GaScO3 (space group R-3c, no. 167), same cell size and shape as InScO3 / GGA-PBEsol / computed lowest direct band-gap energy E_dir: 2.346 eV
Cs2CdSnBr5Cl (space group Amm2, no. 38), under 2 GPa pressure / revPBE / computed lowest direct band-gap energy E_dir: 1.415 eV
La4Y2O9 (space group R3, no. 146) / GGA-PBEsol / computed lowest direct band-gap energy E_dir: 4.025 eV
RbLiTa2O6 (space group P4/mmm, no. 123) / GGA-PBEsol / computed lowest direct band-gap energy E_dir: 2.145 eV
InGaN2 (space group Pmc21, no. 26), -1.5% strain along [001], no Poisson relaxation / HSE06@PBE / computed lowest direct band-gap energy E_dir: 1.522 eV [observed: In0.5Ga0.5N (alloy, wurtzite, P63mc): band gap 1.75 eV (film, 295 K, optical absorption)]
ScCdInO4 (space group R3m, no. 160) / r²SCAN / computed lowest direct band-gap energy E_dir: 1.749 eV
TaVO5 (space group P2/m, no. 10) / GGA-PBEsol (remark: doubtful: it relaxed to a cell whose proportions differ from the given one's by over 8%) / computed lowest direct band-gap energy E_dir: 1.449 eV
YNbO4 (space group P-4m2, no. 115), under 20 GPa pressure / LDA / computed lowest direct band-gap energy E_dir: 1.856 eV [observed: YNbO4 (C2/c): optical gap 4.4 eV (at an unstated temperature, from Tauc plots of transmittance, on a single crystal)]
Sn6S5Se (space group Amm2, no. 38), under 0.5 GPa pressure / HSE06 / computed lowest direct band-gap energy E_dir: 0.325 eV
Sc2Ge2Te5 (space group P-3m1, no. 164), (0001)-plane biaxial strain: +4.5% / GLLB-SC / computed lowest direct band-gap energy E_dir: 1.011 eV
Sr2HgB2O6 (space group R-3m), -2% biaxial strain in the (0001) plane / GGA-PBE / computed lowest direct band-gap energy E_dir: 1.159 eV
In2AlP2As (space group P3m1, no. 156) / GW (G0W0 from PBE) / computed lowest direct band-gap energy E_dir: 1.370 eV